Simulation summary

| Crystal | Space group | Case | Method | Remark | Result | measured |
|---|---|---|---|---|---|---|
| rhombohedral SnGeSeTe | R3m | - | rVV10 | - | mean electron mass 0.26 m_e | - |
| MnBi₂Te₄ | - | freestanding sheet | GGA-PBEsol | without LO-TO splitting | top optical phonon 157 cm-1 | - |
| monoclinic KVSe₂ | C2/c | - | GGA-PBEsol | - | density 3.776 g/cm³; mean distance to the nearest neighbour 2.614 Å; lattice constant a 7.127 Å; lattice constant b 11.82 Å; lattice constant c 5.653 Å; β of the conventional cell 113.7 ° | - |
| trigonal Pd₃CoSe₂Te₂ | P3m1 | +2.4% (0001) biaxial strain | MACE-MPA-0 (machine-learned potential) | - | energy relative to the unstrained cell 8.694 meV/atom; mean in-plane stress, positive in tension 3.030 GPa | - |
| tetragonal BaTiO3 | P4mm | - | r²SCAN | without LO-TO splitting | top optical phonon 552 cm-1 | highest zone-centre phonon 515 cm⁻¹ (single crystal, Raman) |
| hexagonal MoReSe₄ | P-6m2 | - | GGA-PBE | - | net moment 0.04 μB/atom | - |
| monoclinic Ge₃Sc₂Se₃Te₃ | C2/m | - | r²SCAN | - | mean electron mass 0.61 m_e | - |
| monoclinic Pb₇Se₆Te | C2/m | - | r²SCAN | doubtful: it includes the strain energy of another functional's geometry | energy of formation -0.66 eV/atom | - |